Computed values

| formula | symmetry | system | method | remark | result | measured |
|---|---|---|---|---|---|---|
| ordered Ga₀.₅Al₀.₅As₀.₅P₀.₅ | #8 | - | DFT-LDA | - | hole mass (harmonic mean over directions) 0.211 m_e | - |
| GaAl₂N₃ | #156 | +1.5% [11-20]/[1-100] shear strain | DFT (PBEsol) | without LO-TO splitting | highest zone-center phonon frequency 773 cm-1 | - |
| CuI (copper monoiodide) | #156 | ε_biax = +2% in the (0001) plane, all other strains zero | r2SCAN+D3(BJ) | - | hole mass (harmonic mean over directions) 0.761 m_e; energy relative to the unstrained cell 4.604 meV/atom; mean in-plane stress, positive in tension 1.532 GPa | unstrained CuI (F-43m): hole mass = 1.4 m_e (from emission band temperature shift, exciton-electron collision emission) |
| TiMoS4 | P-6m2 | +3% biaxial strain in the (0001) plane, other dimensions held | PBE+D3(BJ) | doubtful | density of states within about 0.2 eV of the Fermi level 0.255 states/eV per atom | - |
| TaVO4 | Cmmm | - | DFT (PBEsol) | - | volume 10.9 Å³/atom | - |
| ordered ScAsSe₀.₅S₁.₅Te | - | two-dimensional structure, keeping the Sc₂Sb₂SeS₃Te₂ lattice | RPBE | - | computed smallest direct gap 1.331 eV | - |
| TiOCl | - | sheet | DFT (PBEsol) | - | mean distance to the nearest neighbour 2.129 Å; height between the outermost atoms 4.919 Å; lattice constant a 3.208 Å; lattice constant b 3.986 Å; mean distance from the Ti site to its 6 nearest neighbours 2.148 Å | - |
| MnPd | #187 | - | SevenNet-l3i5 (machine-learned potential) | not the ground state | energy relative to the CsCl type structure 256.8 meV/atom | - |
| Ga₃P₂As | #44 | ε_[001] = +1.2%, uniaxial | HSE06@PBE | - | computed band gap 1.77 eV | - |
| Nb₃Ir₃SnGeSi₂ | #6 | - | DFT (PBEsol) | - | formation energy -0.37 eV/atom | - |
| ordered Zr₀.₂₅Hf₀.₇₅O₂ | #12 | under 6 GPa pressure | DFT (PBE) | - | hole mass (harmonic mean over directions) 1.931 m_e | - |
| Nb₄CN₃ | #156 | - | PET-MAD-S 1.6 (machine-learned potential) | - | shear modulus (Hill average) 21.32 GPa; Young's modulus (Hill average) 61.87 GPa; elastic constant C11 212.6 GPa; elastic constant C12 196.1 GPa; elastic constant C13 202.9 GPa; elastic constant C33 324.5 GPa | - |
| Ni₃Si (trinickel silicide) | #221 | - | DFT (PBEsol) | - | lowest optical phonon at the zone centre (negative if imaginary) 202.4 cm⁻¹ | - |
| GaSb (gallium(III) antimonide) | - | uniaxial strain ∥ [111]: +3%, transverse dimensions constant | DFT (PBE) | - | lowest optical phonon at the zone centre (negative if imaginary) 200.0 cm⁻¹ | - |
| In4GaAs3Sb2 | Cm | +1.6% biaxial strain in the (010) plane | DFT (PBEsol) | - | longest distance from Sb to its first shell of neighbours 2.842 Å; strain normal to the (010) plane -1.035 % | - |
| Ga₂AlAs₃ | #44 | - | HSE06@PBE | - | computed smallest direct gap 1.697 eV | - |
| CaH₂ (calcium dihydride) | #136 | - | r2SCAN meta-GGA | - | energy relative to the Pnma structure 123.3 meV/atom | - |
| Mo3ReS4Se4 | P3m1 | +2% biaxial strain in the (0001) plane | PBE+D3(BJ) | - | computed band gap 0.00 eV | - |
| Ge₂CO₂ | #119 | -1% biaxial strain parallel to (001) | PBE+D3(BJ) | - | strain normal to the (001) plane 1.479 % | - |
| anatase-type tin(IV) oxide | - | - | DFT (PBE) | - | volume 14.2 Å³/atom | SnO2 (P42/mnm): volume = 11.91 Å³/atom (diffraction) |
| KBe₂BO₃F₂ | #155 | - | MACE-MPA-0 (machine-learned potential) | - | volume 12.8 Å³/atom | volume = 11.78 Å³/atom (diffraction) |
| AgInCuSn | #6 | - | DFT-LDA | - | volume 18.8 Å³/atom | - |
| BaCo₂Bi₂O | #123 | - | MACE-MPA-0 (machine-learned potential) | - | volume 24.7 Å³/atom | - |
| ordered H₂Mg₀.₅Cd₀.₅O₂ | - | two-dimensional structure | r2SCAN meta-GGA | - | mean electron effective mass 0.55 m_e | - |